Computed values

When the chromium nitride CrN [I4/mmm] (at a pressure of 10 GPa) is calculated with GGA-PBEsol, the volume per atom is 8.2 Å³/atom. As measured, CrN (Fm-3m) at ambient pressure has a volume of 8.92 Å³/atom (diffraction).
We ran GGA-PBE on InGaP2 [P-4m2] (on the lattice of InGaAs2) and found that its calculated Eg (direct) is 0.316 eV. Experiment gives unstrained InGaP2 (alloy, F-43m) a band gap of 1.9 eV (295 K).
When Ru3Cu3Al2 [R-3m] is calculated with MACE-MPA-0 (machine-learned potential), the enthalpy of formation is -0.07 eV/atom.
When WMoS2Se2 [P3m1] (+2.4% shear, axes [11-20] and [0001]) is calculated with PBE+D3(BJ), the energy relative to the unstrained structure is 0.741 meV/atom and the shear stress is 0.519 GPa.
When LiMgAgSn [F-43m] is calculated with GGA-PBEsol, the lowest q = 0 optical phonon frequency ν_opt (minus sign if imaginary) is 115.5 cm⁻¹.
We ran GGA-PBE on SiO2 [Cc] and found that its calculated Eg (direct) is 5.541 eV. In experiments on SiO2 (P42/mnm), the optical gap is 8.75 eV (single crystal, 290 K, optical absorption threshold).
When WRe3S3Se5 [Pm] is calculated with vdW-DF, the volume per atom is 21.6 Å³/atom.
We ran GGA-PBE on PtCo3GeSi3 [Pm] (biaxially strained by +2.4% in the (001) plane) and found that its longest Ge bond length in the first coordination shell is 2.867 Å and its out-of-plane strain ε⊥ for the (001) orientation is -2.168 %.